Computed values

crystal; space group; case; theory; remark; result; observed
monoclinic HfO2; P21/c; -1.5% uniaxial strain along [010]; GGA-PBE; -; "a 5.170 Å; b-axis lattice constant 5.112 Å; c-axis length 5.360 Å; density ρ 10.02 g cm⁻³; average distance from each atom to its closest neighbor 2.071 Å; shortest O–neighbor distance in the first coordination shell 2.036 Å"; "HfO2 (P21/c): a = 5.117, b = 5.175, c = 5.291 Å (on the paper's own axes); unstrained HfO2 (monoclinic, baddeleyite type, P21/c): density = 10.108 g/cm³ (298 K, X-ray density)"
WSnSi; Cm; -; PET-OMAD-S (machine-learned potential); -; lowest optical-branch frequency at the BZ center (negative for an imaginary mode) 75.17 cm⁻¹; -
Ni3PtSi4; #6; +2.4% axial strain in the [001] direction; r2SCAN meta-GGA; -; "a 5.226 Å; b-axis lattice constant 3.363 Å; c-axis length 5.842 Å; density ρ 7.820 g cm⁻³; average distance from each atom to its closest neighbor 2.308 Å; shortest Si–neighbor distance in the first coordination shell 2.246 Å"; -
AgCuZn2; #123; +4.5% axial strain in the [110] direction; r2SCAN meta-GGA; -; "D(E) averaged from about 0.2 eV below to about 0.2 eV above E_F 0.242 states/eV per atom; average electron speed at the Fermi level 13.14 10⁵ m/s"; -
GeSi3O8; #10; (001) in-plane biaxial strain of +2%; GGA-PBEsol; -; "maximum distance from Ge to its first-shell neighbors 1.931 Å; out-of-plane strain normal to (001) -1.830 %"; -
W2TiVO8; #71; (001) in-plane biaxial strain of +1.2%; GGA-PBE; not the ground state; "a 5.830 Å; b-axis lattice constant 6.726 Å; c-axis length 6.831 Å; density ρ 7.372 g cm⁻³; average distance from each atom to its closest neighbor 1.975 Å; shortest V–neighbor distance in the first coordination shell 1.923 Å"; -
Li5AsO; F-43m; -; GGA-PBE; -; hole conductivity effective mass (directional harmonic mean) 0.201 m_e; -
AgBiAsI; #160; at the lattice parameters of AgBiPI; DFT-LDA; without LO-TO splitting; top zone-centre optical mode 189 cm⁻¹; -
Ca2Br3Cl; #6; +2.4% strain along the [001] axis, no transverse cell relaxation; GGA-PBEsol; -; "hole conductivity effective mass (directional harmonic mean) 1.539 m_e; energy difference ΔE with respect to the unstrained lattice 1.384 meV/atom; uniaxial stress (+ tensile, − compressive) 0.776 GPa"; -
PbTi2SnO6; #123; -; GGA-PBEsol; -; "a 5.532 Å; c-axis length 3.911 Å; density ρ 7.181 g cm⁻³; average distance from each atom to its closest neighbor 2.117 Å"; -
β-Si3N4; #176; initialized in the P63 phase; AM05; -; total energy with respect to the P63/m structure 0.00 meV/atom; -
CsLiTa2O6; #225; -; SevenNet-l3i5 (machine-learned potential); without LO-TO splitting; top zone-centre optical mode 847 cm⁻¹; -